Calculated properties

Calculations on In4Se3S in P3m1 with LDA yield a bulk modulus K of 30 GPa.
With MACE-MPA-0 (machine-learned potential), we obtain for trigonal Sc5GaN6 in P-3m1 a bulk modulus K of 199 GPa.
Calculations on RbLuAsI in R3m with PBE+D3(BJ) yield a bulk modulus K of 31 GPa.
Calculations on InB5P6 in Cm with PET-OMAD-S (machine-learned potential) yield a bulk modulus K of 136 GPa.
As measured, Au (Fm-3m) has a bulk modulus of 166 GPa (298 K). With PBEsol, we obtain for Au in Fm-3m a bulk modulus K of 175 GPa.
Calculations on NbWO4 in Cmmm with PET-OMAD-S (machine-learned potential) yield a bulk modulus K of 263 GPa.
Experimentally, Cu3Sn (Pmmn) has a bulk modulus of 113.8 GPa (ultrasonic pulse-echo). Calculations on ε-Cu3Sn in Pmmn with MACE-MPA-0 (machine-learned potential) yield a bulk modulus K of 108 GPa.
Calculations on monoclinic HfSi5N8 in Pm with GFN1-xTB (tight binding) yield a bulk modulus K of 163 GPa.
With vdW-DF-cx, we obtain for cubic FeMo in Pm-3m a bulk modulus K of 244 GPa.
With PBE+D3(BJ), we obtain for trigonal Ga4TeSe2S in P3m1 a bulk modulus K of 31 GPa.
Calculations on cubic Li2AgAl in Fm-3m with PBE yield a bulk modulus K of 44 GPa.
Calculations on orthorhombic ordered Sn0.1Si0.9 in Imm2 with GFN1-xTB (tight binding) yield a bulk modulus K of 83 GPa.